Computed values

VMo₂MnB₈ in R3m; PBEsol; formation enthalpy -0.5 eV atom⁻¹
Mo₃TcO₁₁ in Cm; r²SCAN+U; volume per atom 15 A^3/atom
BaBiCuF₇ in C2/m; r²SCAN; calculated E_g 1.9 eV
InCr2W2O3F9 in R32; r²SCAN+U with spin-orbit coupling; magnetic canting angle θ 5.12 °; weak ferromagnetic component of the moment per magnetic ion 0.288 μB
Al3BO6 in P-1; r²SCAN; formation enthalpy -3.0 eV atom⁻¹
ZrMn₂CoIr₄Ga₂ in P4/mmm; r²SCAN; crystallographic density D_x 13.66 g/cm³; formation energy with respect to competing phases 78 meV/atom; E_coh per atom 5.62 eV atom⁻¹; total density of states (TDOS) at E_F 0.48 per eV per atom
BiNiO2F in Cc; r²SCAN; volume per atom 13 A^3/atom
Cs₃AgI₂ in P3̄m1; r²SCAN; volume per atom 48 A^3/atom
Fe₃AlO₆ in Ia3̄; r²SCAN+U; site magnetic moment (max.) 3.96 μB; spontaneous magnetization 0.00 T; energy of the lowest non-ferromagnetic order relative to the ferromagnetic state -73 meV per magnetic atom
Zr₃VO in Pm3̄m; r²SCAN; magnetic moment per atom 0.0 μB/atom
Mn3Co6Ge2P in P-3m1; r²SCAN; site magnetic moment (max.) 3.24 μB; spontaneous magnetization 1.38 T; abs(P(E_F)) 100 %; energy of the lowest non-ferromagnetic order relative to the ferromagnetic state 121 meV per magnetic atom
AgNiO₃ in R3̄; r²SCAN; site magnetic moment (max.) 0.32 μB; spontaneous magnetization 0.22 T; abs(P(E_F)) 89 %; energy of the lowest non-ferromagnetic order relative to the ferromagnetic state 20 meV per magnetic atom
CrNi₂Ir in P4/mmm; r²SCAN; formation enthalpy -0.1 eV atom⁻¹
MnF₃ (manganese(III) fluoride) in I4₁/a; r²SCAN+U+rVV10; volume per atom 17 A^3/atom; vs measured: MnF3 (C2/c): volume = 12.55 Å³/atom (diffraction)
La₃RuGe₂ in Pnma; r²SCAN; crystallographic density D_x 6.90 g/cm³; formation energy with respect to competing phases 22 meV/atom; E_coh per atom 5.09 eV atom⁻¹; total density of states (TDOS) at E_F 0.57 per eV per atom
LaMn₄C₄ in Cm; r²SCAN; crystallographic density D_x 6.47 g/cm³; E_coh per atom 5.30 eV atom⁻¹; total density of states (TDOS) at E_F 0.449 per eV per atom
CsInO₂ in I4̄2d; r²SCAN; magnetic moment per atom 0.0 μB/atom
AlHfVO₆ in P2/c; r²SCAN; volume per atom 10 A^3/atom
AgCuRhTiO₄ in Cm; r²SCAN+U; crystallographic density D_x 6.41 g/cm³; formation energy with respect to competing phases 92 meV/atom; total density of states (TDOS) at E_F 0.13 per eV per atom
Cu₃FeGa₂Rh₂O₉ in P6̄m2; r²SCAN+U+rVV10; net magnetisation per magnetic atom with non-collinear spins allowed 0.00 μB
KSr5Ti4V2N12 in P4mm, double counting: fixed, bands: r2scan, kelvin: 600; r²SCAN+DMFT at 600 K with a fixed double counting, paramagnetic; DMFT-calculated electronic gap of the paramagnet 0.0 eV; largest PM-state long-lived site magnetic moment along one axis calculated with DMFT 0.39 μB; largest instantaneous local magnetic moment along one axis from DMFT 1.65 μB
MgGa₂GeO₆ in C2/c; r²SCAN; formation enthalpy -2.2 eV atom⁻¹
Ba₄As₂Te in Cc, light: 638, lifetime: 1, gap: HSE06, bands: semilocal; AMSET (on r²SCAN's bands); electron mobility in the cell 16.4 cm²/(V s); hole mobility in the cell 20.7 cm²/(V s)
La₂GaSi in P2₁/m; HSE06; calculated E_g 0.0 eV
Zr₂ZnN in Cmcm, (001) facet; r²SCAN; surface energy σ 1.7 J/m2
ZrWMoO₇ in P1̄; r²SCAN+rVV10; formation enthalpy -2.7 eV atom⁻¹
SrCaCrTiO₆ in P4₂/n; r²SCAN+U; crystallographic density D_x 4.79 g/cm³; formation energy with respect to competing phases 40 meV/atom
Cs₇(CN)Cl₆ in P1; diffusion Monte Carlo on cohesion (with LDA's fixed nodes); DMC cohesive energy 3.59 eV atom⁻¹
ZrAg3Si in Cmcm, no spin; r²SCAN; volume per atom 18 A^3/atom
Al₂WO₆ in P4₂/mnm; r²SCAN+U; elastic shear modulus 146 GPa; Young's modulus (Y) 364 GPa
V₄MnFe₃ in P4/mmm, (112) facet; r²SCAN; surface energy σ 2.8 J/m2
CuPtSe₂ in Pmmm; r²SCAN+rVV10; volume per atom 21 A^3/atom